Calculated properties

rutile vanadium dioxide [P4<sub>2</sub>/mnm], (0 0 1) facet, d<sub>slab</sub> = 7.0 Å | PBEsol | work function 4.71 eV [experimental value: VO2 (P21/c): work function 4.81 eV]
CdI2-type tin diselenide, 2D sheet, 4 ML | PBE+D3(BJ) | mean distance to the nearest neighbour 2.726 Å | height between the outermost atoms 21.24 Å | mean spacing of the layers 6.018 Å
SrMgCuSb<sub>2</sub> [P3m1], germanium on the antimony site (Ge<sub>Sb</sub>) (next to 1 Cu and 3 Mg), 1 out of 12 | PBE (remark: doubtful: it includes the strain energy of another functional's geometry) | substitution energy 1.02 eV
SnGeSeTe [Pm], 2D sheet, layer number N = 1 | rev-vdW-DF2 | mean distance to the nearest neighbour 2.729 Å | height between the outermost atoms 8.738 Å | lattice constant a 4.197 Å | lattice constant b 4.594 Å
MAX-phase Ti<sub>2</sub>CGe, molybdenum on the titanium site (Mo<sub>Ti</sub>), 1 out of 16 | PBEsol (remark: doubtful: the average over energy may be far from the value at the Fermi level itself, and can even change the other way) | density of states within about 0.4 eV of the Fermi level 0.439 states/eV per atom
LiBGeO<sub>4</sub> [I-4], (1 0 0) facet, d<sub>slab</sub> = 4.5 Å | SevenNet-0+D3(BJ) (machine-learned potential) | surface energy 1.43 J/m²
LaAuIn [P-62m], silver on the gold site (Ag<sub>Au</sub>) (next to 6 In and 3 La), 1 out of 9 | PBEsol | density of states within about 0.4 eV of the Fermi level 0.560 states/eV per atom
cobalt monoboride (CoB), (100) thin film, around 8 angstroms thick, outermost cobalt swapped out for manganese | PBE | calculated band gap 0.00 eV
PtPdSi [P-62m] | PET-OMAD-S (machine-learned potential) | bulk modulus 209 GPa
FeTi<sub>2</sub>S<sub>4</sub> [C2/m], (0 0 1) facet, d<sub>slab</sub> = 5.0 Å | r2SCAN+rVV10 (remark: doubtful: it includes the strain energy of another functional's geometry) | surface energy 1.89 J/m²
tungsten diphosphide (WP<sub>2</sub>) [C2/m] | PBE | density of states within about 0.2 eV of the Fermi level 0.264 states/eV per atom
Cd5SeTe4 [R3m], (11-20) surface, 4.5 Å film | PBEsol | ionization potential 5.44 eV
LiAl<sub>5</sub>O<sub>8</sub> [Pmna] | PBE+U (remark: doubtful) | hole mass (harmonic mean over directions) 1.971 m_e
Janus PtSSe [P3m1], 2D sheet, 2 ML | PBE+D3(BJ) | mean distance to the nearest neighbour 2.445 Å | height between the outermost atoms 7.412 Å | mean spacing of the layers 4.865 Å
germanium disulfide-II | PBEsol | volume 23.4 Å³ per atom [experimental value: volume 22.88 Å³/atom (diffraction)]
ordered Ga<sub>0.5</sub>Al<sub>0.5</sub>Sb [Cm], neutral antisite aluminum on the gallium sublattice (Al<sub>Ga</sub>) (site 1 of 3), supercell size: 36 atoms | LDA | mean outward shift of the defect site's first shell of neighbours 0.019 Å | largest shift of a host atom 0.023 Å